Within DFT (r2SCAN), Tl2Ti2O7 [C2/m] is found to have a volume of 14.6 Å³ per atom.
Mg$_3$ZnSeTe$_3$ [Cm, no. 8] (under biaxial strain of +1.5% in the (100) plane) was studied in PET-OMAD-S (machine-learned potential), where its volume equals 30.7 Å³ per atom.
CdSnTeO$_6$ [P312, no. 149] was studied in DFT (PBEsol), where its volume equals 12.9 Å³ per atom.
Within DFT (r2SCAN), Ba2Tl2O5 [Ima2] (+2.4% biaxial strain in the (001) plane) is found to have a volume of 18.7 Å³ per atom. As measured, unstrained Ba2Tl2O5 (Pnma) has a volume of 18.17 Å³/atom (diffraction).
Within DFT (PBEsol), In$_4$GaAsSb$_4$ [R3m, no. 160] (at 3 GPa) is found to have a volume of 30.3 Å³ per atom.
Within BEEF-vdW, SrClI [C2/m, no. 12] is found to have a volume of 39.1 Å³ per atom.
InGaN2 [P3m1] (at 3 GPa) was studied in vdW-DF-C09, where its volume equals 13.5 Å³ per atom.
Heusler ZrPd2Al [Fm-3m] was studied in HSE12, where its volume equals 16.5 Å³ per atom.
layered hexagonal MgMoN$_2$ (under biaxial strain of +1.5% in the (10-10) plane) was studied in hybrid DFT (HSE06), where its volume equals 9.7 Å³ per atom. In the lab, unstrained MgMoN2 (P63/mmc) shows a volume of 9.68 Å³/atom (298 K, diffraction).
NaScAg$_2$Cl$_6$ (sodium scandium silver chloride) [R3, no. 146] was studied in HSEsol+SOC, where its volume equals 23.4 Å³ per atom.
Al$_2$ZrO$_5$ (aluminum zirconium oxide) [Cmcm, no. 63] (under biaxial strain of -1% in the (001) plane) was studied in DFT (PBEsol), where its volume equals 11.0 Å³ per atom.
Within r²SCAN0+SOC, Li$_2$Nb$_2$Se$_3$S [P3m1, no. 156] is found to have a volume of 17.3 Å³ per atom.